First-principles data

Formula & Symmetry & Case & measured & Method & Remark & Result \\
\hline
YAP (YAlO3) & - & - & - & SCAN & - & computed largest eigenvalue gap in the neighborhood of the Fermi level 6.256 eV; computed HOMO-LUMO gap 6.256 eV \\
24R-SiC & R3m & N substituting for C (site 5 of 8), 12.5% N substitution & undoped SiC (24-layer polytype, R3m): band gap = 2.73 eV (the lowest indirect exciton gap, at an unstated temperature) & WC & doubtful & computed largest eigenvalue gap in the neighborhood of the Fermi level 0.991 eV \\
In2SbAs & P-4m2 & neutral As self-interstitial, 32 atoms per supercell & InAs0.50Sb0.50 (alloy, zinc blende, F-43m): band gap = 0.11 eV (film, 5 K, magneto-infrared transmission) & PBE0 & - & computed largest eigenvalue gap in the neighborhood of the Fermi level 1.102 eV; computed HOMO-LUMO gap 1.102 eV; total spin magnetic moment of the cell 1 μB; highest spin magnetic moment among all atomic sites 0.056 μB \\
InGa3TeSe3 & P1 & - & - & DFT (LDA) & - & computed largest eigenvalue gap in the neighborhood of the Fermi level 0.227 eV; computed HOMO-LUMO gap 0.227 eV \\
GeSiO4 & P-42_1m & neutral Si vacancy, 24 atoms per supercell & - & DFT-PBEsol & doubtful: the moment doesn't fit the electron count, so bands are partly filled on this k-mesh & computed largest eigenvalue gap in the neighborhood of the Fermi level 2.966 eV; computed HOMO-LUMO gap 0.000 eV \\
Al3InN4 & Pm-3m & - & - & r2SCAN+rVV10 & - & computed largest eigenvalue gap in the neighborhood of the Fermi level 2.571 eV; computed HOMO-LUMO gap 2.571 eV \\
Zr2SiGeO8 & C2 & neutral Ge-on-Zr antisite (site 2 of 2), 24-atom cell & - & PBE0@PBE & - & computed largest eigenvalue gap in the neighborhood of the Fermi level 4.609 eV; computed HOMO-LUMO gap 4.609 eV \\
GeSi2N4 & Pm & C substituting for N (site 3 of 8), 6.25% C substitution & - & HSE06@PBE & - & computed largest eigenvalue gap in the neighborhood of the Fermi level 2.358 eV; computed HOMO-LUMO gap 1.867 eV; total spin magnetic moment of the cell 1 μB; highest spin magnetic moment among all atomic sites 0.227 μB \\
GeC3O8 & C2 & B substituting for C (site 2 of 2), 1 in 6 & - & r2SCANh & - & computed largest eigenvalue gap in the neighborhood of the Fermi level 5.234 eV; computed HOMO-LUMO gap 0.480 eV; total spin magnetic moment of the cell 1 μB; highest spin magnetic moment among all atomic sites 0.171 μB \\
Sc2InAlO6 & R3 & Mg substituting for Sc (site 1 of 2), 1/8 substitution & - & HSEsol & - & computed largest eigenvalue gap in the neighborhood of the Fermi level 5.167 eV; computed HOMO-LUMO gap 0.000 eV; total spin magnetic moment of the cell 1 μB; highest spin magnetic moment among all atomic sites 0.105 μB \\
Ga2PAs & P-4m2 & neutral P-on-As antisite, 32-atom cell & undoped Ga2PAs (alloy, F-43m): band gap = 2.0 eV (300 K) & revPBE & - & computed largest eigenvalue gap in the neighborhood of the Fermi level 1.086 eV; computed HOMO-LUMO gap 1.086 eV \\
LaCl3 & P-3 & Se substituting for Cl, 1/18 substitution & undoped LaCl3 (P63/m): band gap = 7.0 eV & DFT-HSE06 & - & computed largest eigenvalue gap in the neighborhood of the Fermi level 2.595 eV; computed HOMO-LUMO gap 1.853 eV; total spin magnetic moment of the cell 1 μB; highest spin magnetic moment among all atomic sites 0.510 μB \\